Simulation summary

- Si₂H₂Cl₄ (P2₁/c), under uniaxial strain of +1.5% in the [001] direction: rVV10 calculated lowest direct band-gap energy E_dir 4.437 eV
- RhLi₅O₄ (C2/m): PBEsol+SOC magnetic moment per atom 0.20 μB/atom
- Cr₁₁Si₅ (Pm3̄m): MACE-MPA-0 (machine-learned potential) lowest Γ-point phonon frequency excluding acoustic modes (imaginary reported as negative) 91.18 1/cm
- Zn₃HgMgSe₅ (Imm2): DFT (PBEsol) formation energy per atom -0.67 eV per atom
- Pt₂Co (I4/mmm): MACE-MPA-0 (machine-learned potential) average volume per atom 14.3 Å³/atom
- CdPd₂MgSr (I4̄m2): hybrid DFT (HSE06) formation energy per atom -0.64 eV per atom
- FeCoPt (Pnma), on the lattice of FeCoNi: DFT (PBEsol) incompressibility 398 GPa
- C₁₆H₁₂N₈S₂ (P1̄): DFT-LDA (remark: doubtful: it includes the strain energy of another functional's geometry) formation energy per atom -0.01 eV per atom
- PbGeTe₆ (P4/mmm), (110)-plane biaxial strain: +1.6%: MACE-MPA-0 (machine-learned potential) average volume per atom 32.7 Å³/atom
- titanium(II) selenide (Pnma): DFT (r2SCAN) optical reflectivity at a wavelength of 589 nm 47.72 %, refractive index at 589 nm 2.893, imaginary refractive index (589 nm) 2.642, refractive index at 193 nm 2.089, imaginary refractive index (193 nm) 2.167
- SiGe₃N₄O₂ (P1), (001)-plane biaxial strain: +4.5%: evGW@r2SCAN calculated lowest direct band-gap energy E_dir 5.476 eV
- TiVPtS6 (Cm), -3% biaxial strain in the (010) plane: rev-vdW-DF2 average volume per atom 17.5 Å³/atom
- niobium diarsenide (C2/m), starting from the C2 structure: DFT (r2SCAN) average volume per atom 18.2 Å³/atom; vs expt.: volume = 18.01 Å³/atom (295 K, diffraction)
- yttrium orthoborate (R3̄c): DFT (PBEsol) conduction-band effective mass 1.09 mₑ
- Cd₂PbRb₂Se₄ (C2/m), pressure: 4 GPa: MACE-MPA-0 (machine-learned potential) average volume per atom 28.6 Å³/atom
- trilithium nitride (P6/mmm): DFT (r2SCAN) average volume per atom 10.9 Å³/atom; vs expt.: volume = 11.36 Å³/atom (diffraction)